DFT results

Calculations on Co32CuB31 in Pm (without spin polarization) with r2SCAN yield an atomic volume of 7.7 Å^3/atom.
With r2SCAN, we obtain for TbAsTe in Pnma a crystallographic density Dx of 7.80 g/cc, a decomposition energy ΔEd (compound minus competing phases) of 36 meV atom⁻¹ and a DOS(EF) of 0.17 per eV per atom.
Calculations on Sr2NiWO6(1 0 0) in I4/m with r2SCAN+U+rVV10 (remark: about 0.9 eV less on a face of like energy) yield a semi-local DFT electron affinity (EA) of 3.01 eV and a semilocal IP of 6.47 eV.
With r2SCAN+U, we obtain for Zr7RuMo8O32 in I-42m a maximum atomic magnetic moment μ_max of 1.30 μ_B, a magnetisation μ0M of 0.37 T and a ferromagnetic stabilization energy relative to the lowest competing magnetic order of 1 meV per magnetic atom.
Calculations on aluminum substituting for silicon (AlSi) in Zn2SiO4 phase IV with r2SCAN, against HSE06's band edges yield an EA − EV of 1.72 eV and a depth of the deepest CTL from the closest band edge of 1.72 eV.
With r2SCAN, we obtain for DyPt8P2 in C2/m a ΔEf of -0.72 eV/atom.
With a hydrogen-like model (on r2SCAN's band mass), we obtain for germanium substituting for gallium (GeGa) in β-Ga2O3 (remark: a hydrogen-like estimate) an EC − ED (DD-RSH-CAM) of 0.03 eV and a min(ET − EV, EC − ET) for the deepest defect level in DD-RSH-CAM of 0.03 eV.
Calculations on Hg2UO4 in P-1 (no spin) with r2SCAN+rVV10 yield a ΔEf of -1.98 eV/atom.
With r2SCAN+rVV10, we obtain for Sr2MgUO6 in P21/c a bulk modulus B0 of 125 GPa.
Calculations on TmNi2Ge2(1 0 5) in I4/mmm (without spin polarization) with r2SCAN yield an E_vac − EF of 4.15 eV.
Calculations on the (001) surface of MnPd7Ge2 in I4/mmm with r2SCAN yield an E_surf of 1.44 J m-2.
With r2SCAN, we obtain for Mg2ScTaO6 in R3 an atomic volume of 11.0 Å^3/atom.
Calculations on Pd2CdAl in P4/mmm with r2SCAN yield a shear modulus of 45 GPa and a tensile modulus of 122 GPa.
Calculations on A15 Nb3Te(2 1 0) with r2SCAN+rVV10 yield an E_vac − EF of 4.04 eV.
With r2SCAN, we obtain for Cu2ZnGeSe2S2 in C2 a bulk modulus B0 of 75 GPa.
With r2SCAN, we obtain for the (101) surface of TaGe in Pnma an E_vac − EF of 4.82 eV.
Calculations on Sc3V2Si3 in P63/mcm (compare: elements) with LDA yield a V0 (LDA) of 15.44 Å^3/atom, an E_f (LDA) of -0.742 eV/atom and a maximum local magnetic moment (LDA) of 0.00 μ_B.
With r2SCAN+rVV10, we obtain for cubic antiperovskite Mg3AsN an atomic volume of 14.8 Å^3/atom.
With the study of a defect in HSE06 (with r2SCAN's lattice and size correction), we obtain for arsenic substituting for germanium (AsGe) in CaTiGeO5 in C2/c a donor level below the CBM (HSE06) of 0.46 eV, an acceptor transition level of the defect above the valence band maximum (HSE06) of 4.06 eV and a distance of the deepest charge transition level from the closer band edge, calculated with HSE06 of 0.46 eV.
Calculations on Ti4SnO10 in P-1 with r2SCAN yield a crystallographic density Dx of 4.83 g/cc, a decomposition energy ΔEd (compound minus competing phases) of 30 meV atom⁻¹ and an E_coh per atom of 6.36 eV/atom.
Calculations on Ca2Pd3Ge(11-23) in R-3m with r2SCAN+rVV10 yield an E_vac − EF of 3.52 eV.
With r2SCAN+rVV10, we obtain for Y8CN3 in R-3m a theoretical band gap of 0.00 eV.
With r2SCAN, we obtain for SrRh2Ge2 in I4/mmm a ΔEf of -0.85 eV/atom.
With r2SCAN, we obtain for BiScO3 in R3c a crystallographic density Dx of 7.27 g/cc and an E_coh per atom of 5.51 eV/atom.
Calculations on Sc3Os2Tl in P-3m1 with r2SCAN yield a shear modulus of 50 GPa and a tensile modulus of 134 GPa.
With r2SCAN, we obtain for La2URu2 in P4/mbm a ΔEf of -0.23 eV/atom.
Calculations on Co2ZrSn in P4/mmm with r2SCAN yield an atomic volume of 16.1 Å^3/atom. In experiments on Co2ZrSn (Fm-3m), the volume is 15.13 Å³/atom (diffraction).
Calculations on SnSb12O20 in I23 with r2SCAN yield an atomic volume of 15.2 Å^3/atom.
With r2SCAN, we obtain for Ca3Si8P14 in P21/c a static dielectric constant for point-charge screening of 13.8.
With HSE06 with spin-orbit coupling, we obtain for ordered CdTe0.75Se0.25 in Pmm2 a CB-edge spin splitting Δc from HSE06 of 0.000 meV, a HSE06 k-linear spin-splitting coefficient at the CBM of 0.03 eV Å, a Rashba-like share of the spin pattern at the bottom of the conduction band (HSE06 hybrid functional) of 0.00 %, a valley splitting at the valence band maximum (HSE06) of 0.000 meV and an Eg^dir − Eg (HSE06+SOC) of 0.00 eV.
Calculations on Sc3IrC4(0 1 0) in C2/m with r2SCAN yield an E_surf of 1.99 J m-2.
Calculations on LiRh2As in Fm-3m with r2SCAN yield a shear modulus of 76 GPa and a tensile modulus of 201 GPa.